First-principles data

rhombohedral Pb3Mg2S3Se2 (R3m) | PBEsol | formation enthalpy -0.84 eV per atom
trigonal ScIn2N3 (P-3m1), -0.5% biaxial strain parallel to (0001) | MS2 | V/N 12.1 Å³ per atom
trigonal Ti2Ru3Sn (P-3m1) | r²SCAN | hole effective mass (harmonic mean over directions) 0.295 mₑ
tetragonal BaCdGa3 (I-4m2) | AM05 | electronic DOS in a window of about ±0.2 eV centered on the Fermi energy 0.337 states/eV per atom
Al8C2S7O (Cm) | HSE06 | ρ 2.380 g cm⁻³ | avg. NN distance rNN 2.057 Å | a-axis lattice constant 9.978 Å | unit-cell edge length b 6.676 Å | unit-cell edge length c 10.09 Å | angle between the a and c axes of the conventional cell 94.45 °
tetragonal Na2CdGeSe4 (I-42m) | PBEsol | hole effective mass (harmonic mean over directions) 0.885 mₑ | polycrystalline shear modulus in the Voigt-Reuss-Hill approximation 11.91 GPa | Young's modulus (Voigt–Reuss–Hill average) 31.42 GPa | single-crystal elastic constant C11 38.46 GPa | single-crystal elastic constant C12 25.57 GPa
rhombohedral SnGe4 (R3m) | BLYP | V/N 28.5 Å³ per atom
tetragonal Mn3FeAg2Al6 (I4mm) | PET-OMat-S (machine-learned potential) | aggregate shear-wave velocity VS 3.099 km s⁻¹ | Debye temperature from elastic constants 426.1 K
LaAgCdP2 (P3m1) | r²SCAN | V/N 22.5 Å³ per atom
tetragonal AuAlTe2 (I-42d) | revM06 | calculated lowest direct bandgap 2.712 eV
tetragonal BaMnGa2Ge (P4/mmm), -1.2% biaxial strain parallel to (100) | r²SCAN | lowest optical phonon frequency at Γ (imaginary shown as negative) 102.4 cm-1
tetragonal Ba2Mg2P2O (I4/mmm) | PBEsol (remark: doubtful) | hole effective mass (harmonic mean over directions) 0.495 mₑ
LuCu4In (F-43m), +3.6% biaxial strain in the (001) plane | OFR2 | V/N 15.3 Å³ per atom
rhombohedral LaAlF6 (R-3) | PBEsol | B0 7 GPa
monoclinic K2PbSTe (P2_1/m), +1.2% shear, axes [100] and [010] | PBEsol (remark: without LO-TO splitting) | highest-frequency Γ mode without LO–TO splitting 285 cm-1
monoclinic Ca3WO6 (C2/m), uniaxially strained by -3% along [100] | PET-MAD-S 1.6+D3(BJ) (machine-learned potential) | V/N 12.7 Å³ per atom; vs experiment: unstrained Ca3WO6 (P21/c): volume 12.91 Å³/atom (diffraction)
LuPd4In (F-43m), on the lattice of LuCu4In | r²SCAN (remark: without LO-TO splitting) | highest-frequency Γ mode without LO–TO splitting 411 cm-1
CsZnSbBr5Cl (P1) | HSE06 (remark: doubtful: it includes the strain energy of another functional's geometry) | enthalpy of mixing ΔH_mix from the P312 end members CsZnSbCl6 and CsZnSbBr6 0.029 meV/atom
rhombohedral C5N4 (R3c), under 1.5 GPa pressure | MACE-MPA-0+D3(BJ) (machine-learned potential) (remark: without LO-TO splitting) | highest-frequency Γ mode without LO–TO splitting 2323 cm-1
cubic Ca2Rh (Fm-3m) | SCAN | calculated band gap 0.00 eV
orthorhombic La3YBi4 (Cmmm), +4.5% shear, axes [100] and [001] | PET-OMat-S (machine-learned potential) | lowest optical phonon frequency at Γ (imaginary shown as negative) 43.53 cm-1
rhombohedral TiNb2GaC3 (R3m) | HSE06 | calculated band gap 0.00 eV
tetragonal Ca2MgCrO6 (I4/m) | OFR2 (remark: doubtful: it includes the strain energy of another functional's geometry) | formation enthalpy -2.46 eV per atom
tetragonal Sr2In2O5 (P4/mmm) | PBEsol | formation enthalpy -2.10 eV per atom
cubic Ti6Al2O (Fm-3m) | PBEsol | polycrystalline longitudinal sound velocity 6.997 km s⁻¹ | aggregate shear-wave velocity VS 3.572 km s⁻¹ | Debye temperature from elastic constants 486.7 K
MgPd3Au2 (P-3m1) | PBEsol | single-crystal elastic constant C33 313.7 GPa | single-crystal elastic constant C44 32.18 GPa | polycrystalline Poisson's ratio ν (Hill average) 0.399 | polycrystalline longitudinal sound velocity 3.976 km s⁻¹ | aggregate shear-wave velocity VS 1.629 km s⁻¹ | Debye temperature from elastic constants 219.4 K
hexagonal PdPtGe (P6_3mc) | PBEsol | electrical resistivity at 300 K 8.0 uOhm cm
LT-TiPtGe, uniaxially strained by -1% along [001] | PBEsol+DMFT | highest long-lived on-site d-electron moment in the paramagnetic (PM) phase 0.055 μB | maximum equal-time d-shell moment 1.574 μB
rhombohedral In2Al5P7 (R3m) | r²SCAN (remark: without LO-TO splitting) | highest-frequency Γ mode without LO–TO splitting 482 cm-1
tetragonal Sr2GeO4 (I4/mmm) | RS-DDH | calculated lowest direct bandgap 5.741 eV
orthorhombic SnZn4Te5 (Imm2) | PBEsol | lowest optical phonon frequency at Γ (imaginary shown as negative) 16.36 cm-1
Ba4SiGeO8 (Pmn21), at 8 GPa | PBE0-1/3 | calculated band gap 8.15 eV